DFT results

[AM05] theta-Al2Cu (space group #140), niobium-for-copper substitution (Nb_Cu), 25% Nb doping: density of states within about 0.4 eV of the Fermi level = 0.422 states/eV per atom
[WC] ordered PbS0.2Se0.4Te0.4(010) slab (space group #12), 4.4 Å thick (remark: doubtful: it includes the strain energy of another functional's geometry): surface energy = 0.3 J/m²
[HSE06] MgCdZnO3 (space group P2/m): theoretical widest gap near the Fermi level = 2.087 eV, theoretical gap between filled and empty levels = 2.087 eV
[PBEsol] Cl6LiRbTe(11-20) slab (space group #149), 9.9 Å thick: theoretical band gap = 1.9 eV
[PBEsol] FrCuF3 (space group I4/mcm): elastic constant C44 = 20.89 GPa, Poisson's ratio (Hill average) = 0.291, longitudinal speed of sound in a polycrystal = 2.844 km/s, transverse speed of sound in a polycrystal = 1.545 km/s, elastic Debye temperature = 198.8 K
[r2SCAN+D4] Ag4CaLaMg2 (space group #166), neutral magnesium antisite on the lanthanum site (Mg_La), 32 atoms per supercell: density of states within about 0.4 eV of the Fermi level = 0.507 states/eV per atom
[PBEsol] Ru5AuGa6 (space group Immm), (001) surface, 19.1 Å film: theoretical band gap = 0.0 eV
[r2SCAN] Ru4Sn6Y (space group #121), bismuth-for-tin substitution (Bi_Sn) (site 1 of 2), substituted fraction x = 1/18: lattice constant a = 6.883 Å, lattice constant c = 9.801 Å, mean distance from the doped site to its 4 nearest neighbours = 2.668 Å, change in volume per atom = 0.493 %
[r2SCAN] Al7As5Sb2 (space group #119), neutral vacancy on the antimony sublattice (V_Sb), 28 atoms per supercell: mean outward shift of the defect site's first shell of neighbours = -0.296 Å, largest shift of a host atom = 0.314 Å
[PBEsol] Gd2SnS5 (space group Pbam): lattice constant a = 7.644 Å, lattice constant b = 11.25 Å, lattice constant c = 3.804 Å; vs expt.: a = 7.733, b = 11.29, c = 3.822 Å (293 K, diffraction, on the paper's own axes)
[GAM] InGa5Te4S2 (space group Cm): theoretical widest gap near the Fermi level = 1.066 eV, theoretical gap between filled and empty levels = 1.066 eV
[rev-vdW-DF2] H2S2Zr (space group #12): bulk modulus = 17 GPa
[rev-vdW-DF2] NiAu2Sb6 (space group P-31m), neutral Xe interstitial, 27-atom cell: density of states within about 0.4 eV of the Fermi level = 0.446 states/eV per atom
[r2SCAN+rVV10] PbSe (space group #12): volume = 32 Å³ per atom; vs expt.: PbSe (Fm-3m): volume 28.45 Å³/atom (120 K, diffraction)
[PET-MAD-S 1.6 (machine-learned potential)] ordered Cd0.875Hg0.125S0.875Se0.125 (space group #160), neutral vacancy on the sulfur sublattice (V_S) (site 3 of 7), pure-element reservoirs, 48-atom supercell: formation energy = 3.0 eV
[r2SCAN] zircon-type LuO4V(100) slab, 7.0 Å thick: surface energy = 0.7 J/m²